DFT results

## Cr3Si-type Nb3Al
r2SCAN+rVV10//rev-vdW-DF2 results
formation energy: -0.22 eV per atom
experiment: formation enthalpy = -77 kJ/mol (powder, 298 K, Knudsen effusion vapour pressure)

## trigonal Ni31Si12 [P321, no. 150]
rev-vdW-DF2 results
formation energy: -0.47 eV per atom
experiment: formation enthalpy = -1850 kJ/mol

## tetragonal Nb5Si3 [I4/mcm, no. 140]
RPBE//rev-vdW-DF2 results
formation energy: -0.68 eV per atom
experiment: formation enthalpy = -108 kcal/mol (298 K)

## Ti7O13 [P-1]
RPBE//rev-vdW-DF2 results
remark: not checked against measurements; has imaginary modes; open d shells are described poorly without a U; a lower electronic state may exist
formation energy: -2.81 eV per atom
experiment: formation enthalpy = -6178 kJ/mol, or -3.2016 eV/atom (298 K)

## rutile-type VF2
rev-vdW-DF2 results
remark: not checked against measurements; has imaginary modes; open d shells are described poorly without a U
formation energy: -2.54 eV per atom

## trigonal Nb3Cl8 [P-3m1, no. 164]
rev-vdW-DF2 results
remark: not checked against measurements; open d shells are described poorly without a U
formation energy: -1.49 eV per atom
experiment: formation enthalpy = -1610 kJ/mol (Nb3Cl8 type)

## β-PtI2 [P21/c, no. 14]
optB88-vdW//rev-vdW-DF2 results
remark: not checked against measurements
formation energy (from solid Pt and I₂ gas): -0.44 eV per atom

## monoclinic Ir4Si5 [P21/m, no. 11]
r2SCAN+rVV10//rev-vdW-DF2 results
formation energy: -0.70 eV per atom